Computed values

With HSE06, we obtain for CaNiO2 in R-3m a computed direct band gap of 5.31 eV.
Calculations on Ga₄SnO₈ in C2/m with r²SCAN yield a V/N of 11.6 Å³ per atom.
With r²SCAN, we obtain for CaPtBi in F4̄3m a compression modulus of 72 GPa.
Calculations on CaZrTa₂O₂N₄ (011) in P1 with r²SCAN yield a γ_surf of 1.57 J m⁻².
Calculations on MoB₂O₆ in C2 with HSE06 (remark: without LO-TO splitting) yield a maximum zone-center phonon frequency (no LO-TO splitting) of 1480 1/cm.
With HSE06, we obtain for Sc₃InTe₆ in R3 a computed VBM–CBM gap of 0.69 eV.
Calculations on VRu₂Rh₈Ir in Pmm2 with r²SCAN yield a V/N of 13.6 Å³ per atom.
With r2SCAN+U, we obtain for Cr₂TiV₂O₁₀ in P1̄ a total magnetic moment per atom of 0.20 μB per atom.
Calculations on Pb3BiNiNb3O13 in Pc with r²SCAN yield a crystal density of 7.65 g/cc, an E_hull (compound itself excluded from the hull) of 26 meV atom⁻¹ and a cohesive energy per atom of 5.53 eV/atom.
Calculations on Sc₂RuAl (331) in Fm3̄m with r²SCAN yield a workfunction of 3.41 eV.
Calculations on Ba₄GeAs₄ in P4̄3n with HSE06 yield a V/N of 33.9 Å³ per atom. When it is measured, the volume is 33.56 Å³/atom (diffraction).
With r²SCAN, we obtain for WRu₂ in Cmcm a total magnetic moment per atom of 0.00 μB per atom.
With r2SCAN, intrinsic part, bands filled at 300 K, we obtain for Sc₂SnSbTe₂ in P4̄m2 a spin Hall conductivity (r2SCAN) of -17 ħ/e S/cm and a r²SCAN intrinsic SHC for a spin current polarized along its flow direction of 230 ħ/e S/cm.
With r2SCAN+rVV10, we obtain for Hg₂Zn₃Se₅ in C2 a rigidity modulus of 22 GPa and a modulus of elasticity in tension of 58 GPa.
With r2SCAN+rVV10, we obtain for HgZnSnTe₄ in I4̄ (temperature: 300) a κph ∥ c (300 K, BTE, r2SCAN) of 1.44 W/m·K.
With r²SCAN, we obtain for Ba3AgBi4O12 in Im-3m a reflectance contrast between polarisations at 633 nm of 0 points, a ⟨ε2^inter⟩ (λ = 800–2500 nm) of 0.7, an average C_abs/V of a small sphere in water (λ = 700–1350 nm) of 42.1 μm² per μm³ and an average C_abs/V of a small sphere in water (λ = 400–700 nm) of 6.1 μm² per μm³.